{"formula": "zinc gallium sulfide", "sg": "R-3m, no. 166", "xc": "revPBE+D3(BJ)", "CBM effective mass [m₀]": 0.20}
{"formula": "fluorite-type cobalt disilicide", "case": "(110) surface plane, 7.5 Å film", "xc": "DFT-PBEsol", "work function Φ [eV]": 5.03, "lab value": "CoSi2 (Fm-3m): work function 4.55 eV (polycrystal)"}
{"formula": "TlInP2", "sg": "Cm, no. 8", "case": "under -2% of biaxial strain in the (11-20) plane ({110} on the underlying cubic axes)", "xc": "DFT-PBE", "remark": "doubtful: the k-points may have missed a band edge, or a crossing of bands", "theoretical HOMO-LUMO energy gap ΔE_HL [eV]": 0.030}
{"formula": "Cs3AgCl4", "sg": "Pm-3m", "xc": "DFT-PBEsol", "remark": "doubtful", "hole conductivity effective mass (directional harmonic mean) [m₀]": 1.332}
{"formula": "fcc titanium", "case": "(110) surface plane, 5.7 Å film", "xc": "DFT-r2SCAN", "work function Φ [eV]": 3.29, "lab value": "Ti (P63/mmc): work function 4.33 eV"}
{"formula": "B2 iron rhodium", "sg": "Pm-3m, no. 221", "case": "(110) surface plane, 8.4 Å film", "xc": "DFT (LDA)", "electronic density of states near the Fermi level (within about 0.2 eV) [states/eV per atom]": 1.124, "spin polarization around the Fermi energy [%]": -39.29, "largest atomic spin magnetic moment [Bohr magnetons]": 3.090}
{"formula": "In2Al2PSb3", "sg": "R3m, no. 160", "xc": "DFT-r2SCAN", "unit-cell edge length a [Å]": 4.373, "c [Å]": 43.22}
{"formula": "ScTiN2", "sg": "Pmmn, no. 59", "case": "(010) surface plane, 4.4 Å film", "xc": "DFT-PBE", "electronic density of states near the Fermi level (within about 0.2 eV) [states/eV per atom]": 0.449}
{"formula": "Ga3AlO6", "sg": "R3", "xc": "DFT-PBEsol", "c44 [GPa]": 92.17, "isotropic Poisson ratio (VRH)": 0.295, "v_L (polycrystal) [km/s]": 7.921, "polycrystalline shear wave velocity [km/s]": 4.273, "elastic-constant Debye temperature T_D [K]": 672.6}
{"formula": "Ti2NbN3", "sg": "I4/mmm, no. 139", "case": "(110) surface plane, 6.4 Å film", "xc": "DFT-PBEsol", "electronic density of states near the Fermi level (within about 0.2 eV) [states/eV per atom]": 0.468}
{"formula": "CoNiGeSi", "sg": "P21/m", "case": "(001) surface, 5.8 Å film", "xc": "DFT-r2SCAN", "electronic density of states near the Fermi level (within about 0.2 eV) [states/eV per atom]": 0.538}
{"formula": "BiFe2AlO6", "sg": "R3", "case": "neutral Al vacancy, 40-atom cell, from the pure elements", "xc": "r2SCAN+rVV10", "remark": "doubtful: it includes the strain energy of another functional's geometry", "formation energy E_f [eV]": 8.89}